AsCl₅ (C2/m) (at a pressure of 0.5 GPa) was studied in LDA, where its mean electron effective mass equals 0.57 electron masses.
NbS₂H (R3m) was studied in r2SCAN+D3(BJ), where its volume equals 15 Å³ per atom.
Within LDA, Ta₃NbW₂Ag₂ (Pmm2) (at a pressure of 3 GPa) is found to have a density of states within about 0.2 eV of the Fermi level of 0.833 states/eV per atom.
FeRhPtAu5 (Pmm2) was studied in r2SCAN, where its bulk modulus equals 173 GPa.
Within r2SCAN, SnGe (Amm2) ([100] axis strained uniaxially by -1.5%) is found to have a lattice constant a of 5.462 Å, a lattice constant b of 10.72 Å, a lattice constant c of 6.315 Å, a density of 6.876 g/cm³, a mean distance to the nearest neighbour of 2.731 Å and a shortest distance from Sn to its first shell of neighbours of 2.753 Å.
La₂Rh₄CuBi₃ (P4̄m2) was studied in r2SCAN, where its density equals 10.43 g/cm³, its mean distance to the nearest neighbour equals 2.786 Å, its lattice constant a equals 4.440 Å, its lattice constant c equals 11.15 Å and its mean distance from the Cu site to its 4 nearest neighbours equals 2.639 Å.
Ta₈Nb₂VMo (I4/mmm) was studied in SevenNet-0 (machine-learned potential), where its elastic constant C44 equals 17.55 GPa, its Poisson's ratio (Hill average) equals 0.447, its longitudinal speed of sound in a polycrystal equals 4.132 km/s, its transverse speed of sound in a polycrystal equals 1.275 km/s and its elastic Debye temperature equals 165.9 K.
Within HSE06@PBE, Ca₂ZrSnS₆ (P2₁/c) (under biaxial strain of -0.8% in the (001) plane) is found to have a calculated band gap of 1.7 eV.
MgSnSeTe (P3m1) was studied in rVV10 (remark: without LO-TO splitting), where its highest zone-center phonon frequency equals 278 cm⁻¹.
Within MACE-MPA-0 (machine-learned potential), KCuSe (P4/nmm) is found to have a volume of 24 Å³ per atom. When KCuSe (P63/mmc) is measured, the volume is 24.06 Å³/atom (diffraction).
Within HSE06, CsNa₂As (R3̄m) is found to have a density of 3.047 g/cm³, a mean distance to the nearest neighbour of 3.140 Å, a lattice constant a of 5.060 Å, a lattice constant c of 18.71 Å and a shortest distance from Na to another atom of 2.970 Å.
ErSeI (Pmmn) (+1% (001) biaxial strain, out-of-plane dimension fixed) was studied in rVV10+SOC (remark: not the ground state), where its net magnetic moment equals 0.9 μB per atom.
Within HSE06+BSE, LuHI₂ (P6₃/mmc) ([112̄0] axis strained uniaxially by +0.8%) is found to have a refractive index at 589 nm with excitons of 2.590.
AuGe4 (P3121) was studied in PBEsol, where its formation energy equals 0.1 eV per atom.
Within PBEsol, Ru₃ZnGe₂ (P4/mmm) (at a pressure of 9 GPa) is found to have a density of states within about 0.2 eV of the Fermi level of 0.685 states/eV per atom.
AgSeO2F (P21/m) was studied in PBEsol, where its mean electron effective mass equals 1.16 electron masses.
C₁₈H₄Cl₄As₄S₄ (P1̄) (at a pressure of 0.5 GPa) was studied in r2SCAN+D3(BJ), where its calculated smallest direct gap equals 1.004 eV.
Within PET-OMat-S (machine-learned potential), V₄NO (I4₁md) is found to have a shear modulus (Hill average) of 106.6 GPa, a Young's modulus (Hill average) of 245.7 GPa, an elastic constant C11 of 265.7 GPa, an elastic constant C12 of 86.75 GPa, an elastic constant C13 of 5.33 GPa and an elastic constant C33 of 333.9 GPa.
Ga₃Al₅N₈ (P1) (P1 atomic arrangement with 50% mixed pairs) was studied in r2SCAN, where its volume equals 11 Å³ per atom.
Within rMS-RPBEl, VCoGe (P4/nmm) is found to have a density of states within about 0.2 eV of the Fermi level of 0.299 states/eV per atom.
Within PET-OMat-S (machine-learned potential), LaAg₄In (Cmmm) is found to have a shear modulus (Hill average) of 21.31 GPa, a Young's modulus (Hill average) of 57.73 GPa, a Poisson's ratio (Hill average) of 0.354, a longitudinal speed of sound in a polycrystal of 3.349 km/s, a transverse speed of sound in a polycrystal of 1.591 km/s and an elastic Debye temperature of 188.7 K.
Within r2SCAN50, SnBi₂ZrO₆ (R3) (+3% shear, axes [0001] and [11̄00]) is found to have a calculated smallest direct gap of 5.472 eV.
InAl₂N₂Sb (P3m1) was studied in HSE06 (remark: doubtful: it includes the strain energy of another functional's geometry), where its formation energy equals -0.2 eV per atom.
In₂Cu₃ (R3̄m) was studied in r2SCAN, where its density of states within about 0.2 eV of the Fermi level equals 0.345 states/eV per atom.
ZnGaAsS (R3m) (-0.8% biaxial strain in the (0001) plane) was studied in PET-MAD-S 1.6 (machine-learned potential), where its volume equals 21 Å³ per atom.
Ba₂SnO₄ (Fddd) was studied in rigid-ion Morse (force field), where its shear modulus (Hill average) equals 10.83 GPa, its Young's modulus (Hill average) equals 30.16 GPa, its Poisson's ratio (Hill average) equals 0.393, its longitudinal speed of sound in a polycrystal equals 3.429 km/s, its transverse speed of sound in a polycrystal equals 1.442 km/s and its elastic Debye temperature equals 176.5 K.
Within PBEsol, La₂Pd₄GaAl₃ (P4̄m2) ([001] axis strained uniaxially by -2.4%) (remark: doubtful) is found to have an energy relative to the unstrained cell of 1.325 meV/atom.
Within PBEsol, D019 Fe₃Ge (P6₃/mmc) ([0001] axis strained uniaxially by +2.4%) is found to have a lattice constant a of 5.049 Å, a lattice constant c of 4.261 Å, a density of 8.479 g/cm³, a mean distance to the nearest neighbour of 2.480 Å, a shortest distance from Ge to its first shell of neighbours of 2.525 Å and a longest distance from Ge to its first shell of neighbours of 2.601 Å. Measurements on unstrained Fe3Ge (P63/mmc) find a = 5.169, c = 4.222 Å (diffraction).
Within evGW0@PBEsol, SnGeO4 (Cmmm) is found to have a calculated smallest direct gap of 3.128 eV.
Within HLE17, PbS₂ (P4₂/nmc) is found to have a calculated band gap of 0.0 eV.
Within r2SCAN, Cs₂CuIrCl₆ (Fm3̄m) is found to have a hole mass (harmonic mean over directions) of 2.375 m_e.
BaTiTe₃ (P3m1) was studied in r2SCAN, where its mean electron effective mass equals 0.78 electron masses.